| Formula | Symmetry | Case | experimental value | Theory | Computed energy gap [eV] |
|---|---|---|---|---|---|
| Ni5Ir | P-62m, #189 | - | - | HSE06 | 0.00 |
| PtMn3(111) slab | Pm-3m, #221 | 8.3-Å-thick slab | bulk PtMn3 (cubic L1_2, Pm-3m): band gap 0 eV (metallic, no gap) | PBEsol+DMFT | 0.00 |